Computed values

PBEsol gives La4RhAg3 [Pmm2, #25] (-2.25% biaxial strain in the (100) plane, other dimensions held) a density of states within about 0.2 eV of the Fermi level of 0.918 states/eV per atom, an energy relative to the unstrained cell of 12.38 meV/atom and a mean in-plane stress, positive in tension of -3.498 GPa.
rVV10 gives C16H12O2Se9 [P-1, #2] (on the lattice of C16H12O2S9) a theoretical band gap of 0.87 eV.
PBEsol gives CaLaIr4As4 [P4/mmm, #123] (+4.5% biaxial strain in the (001) plane) an energy relative to the unstrained cell of 43.73 meV/atom and a mean in-plane stress, positive in tension of 7.156 GPa.
In the lab, PdCu (Pm-3m) at ambient pressure shows a volume of 13.34 Å³/atom (diffraction). MEAM (force field) gives PdCu [R-3m, #166] (at 3 GPa) a volume of 12.8 Å³/atom.